Cd3Se4Sn (space group P4/mmm)
functional: GGA-PBE
volume: 24.6 Å³ per atom

gray tin (tin), (110) plane strained biaxially by +0.75%
functional: GFN1-xTB (tight binding)
volume: 34.7 Å³ per atom
measured: unstrained Sn (Fd-3m): volume 34.19 Å³/atom (diffraction)

B2GaN2P (space group I-4m2), (001) plane strained biaxially by +1.2%
functional: DFT-LDA
volume: 9.5 Å³ per atom

zinc blende aluminum phosphide (space group F-43m)
functional: rev-vdW-DF2
volume: 20.7 Å³ per atom

wurtzite ZnO (space group P63mc), at 8 GPa
functional: GGA-PBE
volume: 11.7 Å³ per atom
measured: ZnO (P63mc) at ambient pressure: volume 11.90 Å³/atom (293 K, diffraction)

Au3Cu (space group Pm-3m)
functional: GGA-PBEsol
volume: 15.7 Å³ per atom
measured: volume 15.58 Å³/atom (diffraction)

CHfNNb (space group P3m1)
functional: r²SCAN
volume: 11.5 Å³ per atom

WMoN2 (space group P-6m2)
functional: GGA-PBEsol
volume: 9.9 Å³ per atom

VZn3 (space group Pm-3m)
functional: GGA-PBEsol
volume: 13.3 Å³ per atom
measured: volume 14.24 Å³/atom (diffraction)

CaF2 (space group Fm-3m), +1.5% uniaxial strain along [001]
functional: PBE+D3
volume: 13.9 Å³ per atom
measured: unstrained CaF2 (Fm-3m): volume 13.59 Å³/atom (diffraction)

CuAu-ordered In0.5Ga0.5P (space group P-4m2), (001) plane strained biaxially by +1%
functional: GFN1-xTB (tight binding)
volume: 24.3 Å³ per atom

half-Heusler titanium cobalt antimonide, (001) plane strained biaxially by -1.2%
functional: WC
volume: 16.2 Å³ per atom

TiMo2 (space group P-3m1)
functional: GGA-PBEsol
volume: 15.3 Å³ per atom

AlB2-type zirconium diboride, under an applied pressure of 7.5 GPa
functional: PET-OMAD-S (machine-learned potential)
volume: 9.8 Å³ per atom
measured: ZrB2 (P6/mmm) at ambient pressure: volume 10.18 Å³/atom (diffraction)

CuIn2Ir (space group P4/mmm)
functional: r2SCAN+SOC
volume: 16.8 Å³ per atom

B2AsSb (space group P-4m2), +3.6% biaxial strain in the (001) plane
functional: GGA-PBEsol
volume: 16.4 Å³ per atom